Computed values

At the PET-OMat-S+D3(BJ) (machine-learned potential) level, CdGa4Bi4Te in R3m (+3% biaxial strain in the (11-20) plane, other dimensions held) (remark: without LO-TO splitting) shows a highest optical phonon frequency at Γ of 174 1/cm.

At the PBEsol level, caesium hexachloroantimonate (CsSbCl₆) in R-3, No. 148 (biaxially strained by +2.4% in the (0001) plane) (remark: without LO-TO splitting) shows a highest optical phonon frequency at Γ of 318 1/cm.

According to r²SCAN, normal spinel magnesium aluminium oxide (biaxially strained by -2.4% in the (111) plane) (remark: without LO-TO splitting) has a highest optical phonon frequency at Γ of 809 1/cm. Measurements on unstrained MgAl2O4 (cubic spinel, Fd-3m) find a highest zone-centre phonon of 768 cm⁻¹ (single crystal, confocal Raman).

At the SevenNet-l3i5+D3(BJ) (machine-learned potential) level, Rb₂NaNbO₄ in I-42m, No. 121 (remark: without LO-TO splitting) shows a highest optical phonon frequency at Γ of 789 1/cm.

At the r²SCAN level, In₂Ga₃NAs₄ in R3m, No. 160 (biaxially strained by +1% in the (0001) plane) (remark: without LO-TO splitting) shows a highest optical phonon frequency at Γ of 580 1/cm.

According to PET-MAD-S 1.6+D3(BJ) (machine-learned potential), NaScSTe in Cc, No. 9 (remark: without LO-TO splitting) has a highest optical phonon frequency at Γ of 319 1/cm.

At the PBEsol level, Rb₃YCl₆ in R-3, No. 148 (remark: without LO-TO splitting) shows a highest optical phonon frequency at Γ of 262 1/cm.

At the rev-vdW-DF2 level, HfSnS₄ in P3m1, No. 156 (ε_[1-100] = +4.5%, uniaxial) (remark: without LO-TO splitting) shows a highest optical phonon frequency at Γ of 335 1/cm.

According to r²SCAN, magnesium boronitride (Mg₃BN₃) in P4/mmm, No. 123 (ε_[001] = -1.2%, uniaxial) (remark: without LO-TO splitting) has a highest optical phonon frequency at Γ of 1789 1/cm.

According to PET-OMAD-S (machine-learned potential), WGe5C6 in C222 (remark: without LO-TO splitting) has a highest optical phonon frequency at Γ of 777 1/cm.

At the r²SCAN level, La₃TaO₇ in C222₁, No. 20 (remark: without LO-TO splitting) shows a highest optical phonon frequency at Γ of 815 1/cm.

According to r²SCAN, ZrIrZnIn in F-43m, No. 216 (remark: without LO-TO splitting) has a highest optical phonon frequency at Γ of 193 1/cm.

At the MACE-MPA-0 (machine-learned potential) level, B1 yttrium(III) nitride ([001], [110] shear strain component = +3.6%) (remark: without LO-TO splitting) shows a highest optical phonon frequency at Γ of 201 1/cm.

According to HSE06, CaCuTeF in P4/nmm (-1.5% biaxial strain in the (001) plane) (remark: without LO-TO splitting) has a highest optical phonon frequency at Γ of 295 1/cm.

At the MACE-MPA-0 (machine-learned potential) level, GeSi10C in P3m1 (+0.75% biaxial strain in the (11-20) plane) (remark: without LO-TO splitting) shows a highest optical phonon frequency at Γ of 628 1/cm.

At the r²SCAN level, Ag₂Pt₅ in I4/mmm, No. 139 (remark: without LO-TO splitting) shows a highest optical phonon frequency at Γ of 183 1/cm.

At the PBEsol level, KLiCdSe₂ in P3m1, No. 156 (remark: without LO-TO splitting) shows a highest optical phonon frequency at Γ of 315 1/cm.

At the PBEsol level, Sc₂AlN₃ in P-3m1, No. 164 (biaxially strained by +1.6% in the (0001) plane) (remark: without LO-TO splitting) shows a highest optical phonon frequency at Γ of 681 1/cm.

According to r²SCAN+rVV10, HfVS₂Te₂ in P-6m2, No. 187 (fixed HfMoS₂Te₂ cell) (remark: without LO-TO splitting) has a highest optical phonon frequency at Γ of 378 1/cm.

According to MACE-MPA-0 (machine-learned potential), NaPtO₆I in P312, No. 149 (remark: without LO-TO splitting) has a highest optical phonon frequency at Γ of 587 1/cm.

At the PET-OMat-S (machine-learned potential) level, MgScPt in Cmcm, No. 63 (biaxially strained by -1.5% in the (001) plane) (remark: without LO-TO splitting) shows a highest optical phonon frequency at Γ of 366 1/cm.

At the r²SCAN level, BaAg₅ in F-43m, No. 216 (remark: without LO-TO splitting) shows a highest optical phonon frequency at Γ of 189 1/cm.

According to HISS, bismuth oxyselenide (Bi₂O₂Se) in I4/mmm, No. 139 (biaxially strained by +1% in the (100) plane) (remark: without LO-TO splitting) has a highest optical phonon frequency at Γ of 446 1/cm.

According to r²SCAN, B2NP in P-4m2 (-1.5% biaxial strain in the (110) plane) (remark: without LO-TO splitting) has a highest optical phonon frequency at Γ of 1009 1/cm.

According to HSE06, K₂AgRhH₆ in P-3m1, No. 164 (remark: without LO-TO splitting) has a highest optical phonon frequency at Γ of 1866 1/cm.

At the PBEsol level, Rb₃SeO₄F in P-43m, No. 215 (remark: without LO-TO splitting) shows a highest optical phonon frequency at Γ of 829 1/cm.

At the r²SCAN level, TiRhP in F-43m, No. 216 (remark: without LO-TO splitting) shows a highest optical phonon frequency at Γ of 285 1/cm.

At the Stillinger-Weber (force field) level, HgZnSe2 in R3m (remark: without LO-TO splitting) shows a highest optical phonon frequency at Γ of 321 1/cm.

At the HSE06 level, CdHgS2 in R3m (at 1.5 GPa) (remark: without LO-TO splitting) shows a highest optical phonon frequency at Γ of 304 1/cm.

According to r²SCAN+D3(BJ), ZrSnPtS₆ in P3m1, No. 156 ([1-100], [0001] shear strain component = +2.25%) (remark: without LO-TO splitting) has a highest optical phonon frequency at Γ of 368 1/cm.

At the MACE-MPA-0 (machine-learned potential) level, Ag₃PdNi in P2/m, No. 10 (under 16 GPa pressure) (remark: without LO-TO splitting) shows a highest optical phonon frequency at Γ of 260 1/cm.

At the PBEsol level, η-AuSn4 in Ccce (-0.8% biaxial strain in the (010) plane) (remark: without LO-TO splitting) shows a highest optical phonon frequency at Γ of 142 1/cm.